DFT results

DFT-LDA predicts that copper bromide (CuBr) (space group P63/mmc, #194) (remark: doubtful: it includes the strain energy of another functional's geometry) has a formation energy per atom of -0.4 eV atom⁻¹. As measured, CuBr (F-43m) has a formation enthalpy of -104.6 kJ/mol (298 K).
GGA-PBE predicts that Cd2ZnSeTe2 (space group P3m1, #156) has a formation energy per atom of -0.5 eV atom⁻¹.
Vashishta (force field) predicts that SiO2 (space group P212121) (+1.5% biaxial strain in the (100) plane, other dimensions held) has a strain energy per atom of 1.390 meV per atom and an average in-plane stress (σ_xx + σ_yy)/2 (tensile > 0) of 1.079 GPa.
HSE03 predicts that Sb2SeTe2 (space group C2/m, #12) (+1.5% biaxial strain in the (001) plane) has a calculated E_g of 0.2 eV. In experiments on unstrained Sb2SeTe2 (alloy, R-3m), the band gap is 0.24 eV (300 K, infrared transmission).